DFT results

Task: estimate the r2SCAN+D3(BJ) result for Cd$_4$Br$_5$Cl$_3$ in Pm.
Answer: hole mass (harmonic mean over directions) 1.586 m_e, highest zone-centre vibration of the computed cell 219.0 cm⁻¹ and energy of mixing from CdBr2 and CdCl2 in the R-3m structure 3.233 meV/atom

Q: What does r2SCAN+D3(BJ)-ATM give for Sr3Sc2O5S in P4/mmm?
A: The lowest optical phonon at the zone centre (negative if imaginary) is 42.37 cm⁻¹, the mean electronic relative permittivity is 4.206, the long-wavelength refractive index (mean over directions) is 2.051 and the birefringence (extraordinary less ordinary index) is -0.009.

Task: estimate the rSCAN result for ScInAl$_2$N$_4$ in P-4m2 (pressurized to 7.5 GPa).
Answer: theoretical band gap 2.55 eV

Task: estimate the MS2 result for Mn3RuSn8 in P422.
Answer: density of states within about 0.4 eV of the Fermi level 0.511 states/eV per atom, spin polarisation near the Fermi level -10.54 % and largest spin moment on one atom 3.456 μB

Task: estimate the PBEsol result for Sr$_5$Ga in P4/mmm (remark: without LO-TO splitting).
Answer: top optical phonon 113 cm⁻¹

Q: What does HSE06 give for Cd$_2$Zn$_2$SeTe$_3$ in Cm?
A: The mean electron mass is 0.11 electron masses.

Q: What does PBEsol give for Li$_2$PbGeSe$_4$ in I-42m (remark: without LO-TO splitting)?
A: The top optical phonon is 362 cm⁻¹.

Task: estimate the HSE06+D3 result for Sc$_2$CF$_2$ in R-3m ((0001) biaxial strain, ε$_∥$ = +2.25%, ε$_⊥$ = 0).
Answer: theoretical smallest direct gap 2.555 eV, energy relative to the unstrained cell 12.33 meV/atom and mean in-plane stress, positive in tension 6.699 GPa

Experiment gives unstrained BiSeBr (Pnma) an optical gap of 1.54 eV (light polarised E perpendicular to c).
Q: What does evGW0@r2SCAN give for BiSeBr in P21/m (on the lattice of BiTeBr)?
A: The theoretical band gap is 2.35 eV.

In the lab, InS (Pnnm) shows a smallest direct gap of 2.44 eV (single crystal, 300 K, optical measurements).
Task: estimate the LDA result for indium monosulfide in Pnnm.
Answer: theoretical smallest direct gap 1.583 eV

Task: estimate the PBEsol result for Zn$_4$STe$_3$ in Pmm2.
Answer: energy of formation -0.47 eV per atom

Task: estimate the r2SCAN+D3(BJ)-ATM result for Mg$_2$Ti$_3$Ag in P4/mmm (remark: doubtful).
Answer: energy of formation 0.20 eV per atom

Task: estimate the PBEsol result for CuMnAs in P4/nmm (remark: not the ground state).
Answer: volume 13.3 Å³ per atom

Task: estimate the PBEsol result for strontium aluminosilicate in P-3 (remark: without LO-TO splitting).
Answer: top optical phonon 1160 cm⁻¹

Task: estimate the r²SCAN result for Ca$_2$NbO$_3$ in C2/m.
Answer: bulk modulus 162 GPa

Q: What does BEEF-vdW give for Ta2Nb2Pt in Cm (+3.6% uniaxial strain along [010])?
A: The density of states within about 0.2 eV of the Fermi level is 0.844 states/eV per atom, the energy relative to the unstrained cell is 9.957 meV/atom and the uniaxial stress, positive in tension is 4.973 GPa.

Task: estimate the PBEsol result for Mo$_3$Mn$_3$Ir$_3$SiGe$_2$ in Imm2 (remark: doubtful).
Answer: bulk modulus 254 GPa

When unstrained CrSi2 (P6422) is measured, the volume is 12.02 Å³/atom (diffraction).
Q: What does PBEsol give for C40 chromium disilicide in P6$_2$22 ((0001) biaxial strain, ε = -3%)?
A: The volume is 11.1 Å³ per atom.

Q: What does r²SCAN give for Ti$_4$Ru in I4/m (in the unit cell of Zr$_4$Ru) (remark: without LO-TO splitting)?
A: The top optical phonon is 204 cm⁻¹.

Q: What does PBEsol give for La$_6$InAgZn$_4$ in I4/mmm (+1.2% axial strain in the [001] direction)?
A: The density of states within about 0.4 eV of the Fermi level is 0.961 states/eV per atom, the energy relative to the unstrained cell is 0.344 meV/atom and the uniaxial stress, positive in tension is 0.354 GPa.

Task: estimate the r²SCAN result for ZrVSn in I4/mmm.
Answer: volume 19.6 Å³ per atom

Q: What does HSE06 give for SrIr$_2$As$_2$ in I4/mmm?
A: The density of states within about 0.2 eV of the Fermi level is 0.342 states/eV per atom.

Q: What does r²SCAN give for Mg3Cu3In in R-3m?
A: The volume is 17.5 Å³ per atom.

Task: estimate the PET-OMat-S (machine-learned potential) result for CuCNS in P63mc.
Answer: energy of formation 0.08 eV per atom

Q: What does optB88-vdW give for CaMgAgY in F-43m?
A: The theoretical band gap is 0.00 eV.

Q: What does r2SCAN+rVV10 give for magnesium selenate in Pmn2$_1$?
A: The theoretical smallest direct gap is 4.299 eV.

Experiment gives CsH (Fm-3m) a band gap of 4.4 eV (at zero pressure).
Task: estimate the HSE06 result for CsH in P63/mmc.
Answer: theoretical band gap 3.08 eV

Task: estimate the r²SCAN result for Hf2TiGeO8 in C222 (remark: without LO-TO splitting).
Answer: top optical phonon 857 cm⁻¹

Q: What does WC give for RuPt in P4/mmm?
A: The density of states within about 0.4 eV of the Fermi level is 1.309 states/eV per atom.

Q: What does r2SCAN+D3(BJ) give for Sc$_4$GeO$_8$ in C2/m?
A: The mean electronic relative permittivity is 4.080 and the long-wavelength refractive index (mean over directions) is 2.020.

Q: What does rVV10 give for Ta$_4$Ti$_3$ in P6/mmm?
A: The volume is 18.0 Å³ per atom.

Q: What does r2SCAN+rVV10 give for ZrVSe$_4$ in C2/m?
A: The mean distance from the V site to its 6 nearest neighbours is 2.550 Å.